Formula	Space group	System	Method	Remark	Electron affinity χ [eV]	experiment
(0 1 0)-oriented Ge₂N₂O surface	Cmc2₁	slab thickness = 8.8 Å	DFT-LDA	-	5.30	-
orthorhombic SeSn	Pnma	2D form, thickness of 3 layers	HSE06@PBE	-	3.44	SeSn (orthorhombic (GeS-type, Pnma)): electron affinity 4.03 eV ((100) face, photoemission plus optical absorption)
(1 1 0)-oriented zinc blende InSb surface	-	slab thickness = 14.1 Å	GGA-PBEsol	-	4.08	electron affinity 4.59 eV (single crystal, (110) face, photoelectric threshold minus gap)
(1 1 1)-oriented cubic BaCl₂ surface	-	slab thickness = 4.3 Å	GGA-PBE	-	1.98	-
(0 1 0)-oriented Al₂InP₃ surface	Imm2	slab thickness = 5.9 Å	HSE	-	5.02	-
BN	P6̄m2	2D form, 1L	vdW-DF-cx	-	1.81	BN (cubic, F-43m): electron affinity -0.3 eV
(1 1 0)-oriented ordered chalcopyrite P₂SnZn surface	-	slab thickness = 6.0 Å	PBE0@PBE	-	4.66	P2SnZn (chalcopyrite, I-42d): electron affinity 4.25 eV
In3PAsSb	Imm2	(100) surface, 4.4 Å film	vdW-DF-cx	-	3.68	-
(112̄0)-oriented LuNaS₂ surface	R3̄m	slab thickness = 5.8 Å	GGA-PBEsol	-	2.84	-
Na₂Se	-	(110)-cut slab, thickness of about 10 Å, with substitution of the outermost Na by Li	r²SCAN	-	2.71	-
(0 1 0)-oriented AlGa₃N₄ surface	Cm	slab thickness = 4.7 Å	r²SCAN	-	3.84	-
(112̄0)-oriented AlBN₂ surface	P3m1	slab thickness = 7.1 Å	r²SCAN+rVV10	-	2.31	-
(1 0 0)-oriented CCsNS surface	Pnma	slab thickness = 7.9 Å	GGA-PBE	-	1.29	-
(1 1 0)-oriented 3C-AlN surface	-	slab thickness = 12.4 Å	HSE	-	2.50	AlN (phase not stated): electron affinity 1.9 eV (clean surface, approximate)
(112̄0)-oriented h-MgO surface	P6₃/mmc	slab thickness = 10.5 Å	HSE06@PBE	-	1.93	MgO (Fm-3m): electron affinity 0.85 eV
In₂SSe	R3m	2D form, thickness of 2 layers	PBE+D3(BJ)	doubtful	4.84	-